Ti₄Ni₃PtSi₄ in P4̄3m, no. 215
functional: PET-OMat-S (machine-learned potential)
mean atomic volume: 15.1 Å³ per atom

B27 TiSi
functional: DFT (PBE)
mean atomic volume: 14.9 Å³ per atom

ordered Cd₀.₂Zn₀.₈Se in I4̄m2, no. 119
functional: DFT (PBEsol)
mean atomic volume: 23.4 Å³ per atom

HfZrS₃O in Amm2, no. 38
functional: DFT (PBE)
mean atomic volume: 19.8 Å³ per atom

Mg4Ge2SnSiN8 in P1
functional: PET-MAD-S 1.6 (machine-learned potential)
mean atomic volume: 12.0 Å³ per atom

beta-ZrSi in Cmcm, no. 63
functional: DFT (PBE)
mean atomic volume: 17.7 Å³ per atom
experiment: volume 17.49 Å³/atom (diffraction)

Ga₆AlInO₁₂ in P1, no. 1
functional: DFT (LDA)
mean atomic volume: 10.6 Å³ per atom

PtPdGeSi in Pmc2₁, no. 26
functional: DFT (PBEsol)
mean atomic volume: 15.4 Å³ per atom

ZnSnO₃ in Ibam, no. 72
functional: rigid-ion Morse (force field)
remark: doubtful: it relaxed to a cell whose proportions differ from the given one's by over 8%
mean atomic volume: 18.1 Å³ per atom

Cs₂LiCl₃ in Cmcm, no. 63
functional: DFT (PBE)
mean atomic volume: 33.0 Å³ per atom

C16 Zr2Ni in I4/mcm
functional: PET-OMat-S (machine-learned potential)
mean atomic volume: 18.5 Å³ per atom
experiment: volume 18.32 Å³/atom (diffraction)

wurtzite GaP in P6₃mc, no. 186
functional: DFT (PBEsol)
mean atomic volume: 20.1 Å³ per atom
experiment: GaP (F-43m): volume 20.24 Å³/atom (diffraction)

SnSiO4 in C2
functional: rigid-ion Morse (force field)
mean atomic volume: 19.9 Å³ per atom

cubic perovskite SrSnO₃
functional: MACE-MPA-0 (machine-learned potential)
mean atomic volume: 13.9 Å³ per atom
experiment: SrSnO3 (Pnma): volume 13.07 Å³/atom (diffraction)

Cs5Sr2Bi2Sb in I4mm
functional: DFT (PBE)
mean atomic volume: 52.0 Å³ per atom

Ta4Nb2O15 in Cm
functional: DFT (r2SCAN)
mean atomic volume: 12.9 Å³ per atom